formula  space group  system  lab value  method  result
NiAs-type MgTe  No. 194  -  -  PBE+D4  bulk modulus B 49 GPa
tetragonal La3Ni2B2N3  No. 139  (001) biaxial strain, ε = +1.2%  unstrained La3Ni2B2N3 (I4/mmm): volume 14.30 Å³/atom (diffraction)  r2SCAN  atomic volume 14.2 Å³ per atom
monoclinic SbNiTe3  No. 12  pressure: 4.5 GPa  -  rVV10  lattice constant a 7.185 Å; unit-cell edge length b 12.09 Å; c 6.383 Å; volumetric mass density 7.100 g/cc; mean nearest-neighbor separation 2.665 Å; first-shell ⟨d⟩ at the Te site 2.695 Å
CoNiIn2  P4/mmm  -2.4% biaxial strain in the (001) plane  -  MACE-MPA-0 (machine-learned potential)  energy relative to the unstrained structure 6.410 meV atom⁻¹; mean in-plane normal stress in the tension-positive convention -2.757 GPa